Simulation summary

* tetragonal Bi1 I2 Lu1 O2 (P4mm): r²SCAN ε_elec from r2SCAN 5.75
* hexagonal Li1 Sb1 Sr1 (P63/mmc): r²SCAN+rVV10 total magnetic moment per atom 0.00 Bohr magnetons per atom
* alpha-Mg: r²SCAN total magnetic moment per atom 0.00 Bohr magnetons per atom
* orthorhombic B1 Li1 O2 (Iba2), no spin: r²SCAN+rVV10 mean atomic volume 9.1 Å^3/atom; vs lab value: B1 Li1 O2 (P21/c): volume 9.26 Å³/atom (diffraction)
* triclinic Cs3 F3 S10 W5 (P-1): r²SCAN+rVV10 ΔE_f -1.45 eV atom⁻¹
* cubic Ba2CaWO6: r²SCAN density 6.65 g/cm^3, energy above the lowest-energy combination of other phases -67 meV atom⁻¹, cohesive energy 6.19 eV atom⁻¹
* hexagonal Os1 P1 Ti1 (P-62m): GGA-PBE mean atomic volume 14.0 Å^3/atom
* Cr2O5 (C2/m): r²SCAN+U ferromagnetic stabilization energy relative to the lowest competing magnetic order -91.5 meV per magnetic atom
* tetragonal Ir1 La1 Si3 (I4mm): r²SCAN spin polarization of the current (negative for minority spin) 0.0 %
* hexagonal Ni7 Se6 (P-62m): r²SCAN site magnetic moment (max.) 1.05 μ_B, μ_0M 0.00 T, abs((N_↑ − N_↓)/(N_↑ + N_↓)) at E_F 0.0 %, ferromagnetic stabilization energy relative to the lowest competing magnetic order -124 meV per magnetic atom
* orthorhombic ordered Cs0.5Rb0.5S (Imm2): r²SCAN total magnetic moment per atom 0.00 Bohr magnetons per atom
* tetragonal O6 Ru1 Ti2 (P42/mnm): r²SCAN+U site magnetic moment (max.) 1.11 μ_B, μ_0M 0.00 T, ferromagnetic stabilization energy relative to the lowest competing magnetic order -13 meV per magnetic atom
* hexagonal B6 Fe1 V2 (P6/mmm): GGA-PBE density 5.36 g/cm^3, energy above the lowest-energy combination of other phases 63 meV atom⁻¹, cohesive energy 6.44 eV atom⁻¹, electronic density of states at the Fermi level N(E_F) 0.46 per eV per atom
* triclinic Cs1 O2 Ti1 (P1): HSE calculated min. direct gap 1.46 eV, density 4.51 g/cm^3
* Mn2Ir3 (I4/mmm): r²SCAN site magnetic moment (max.) 3.43 μ_B, μ_0M 0.00 T, abs((N_↑ − N_↓)/(N_↑ + N_↓)) at E_F 0.0 %, ferromagnetic stabilization energy relative to the lowest competing magnetic order -322 meV per magnetic atom
* cubic Ba2 Lu1 O6 U1 (Fm-3m): r²SCAN+U density 7.98 g/cm^3, energy above the lowest-energy combination of other phases 16 meV atom⁻¹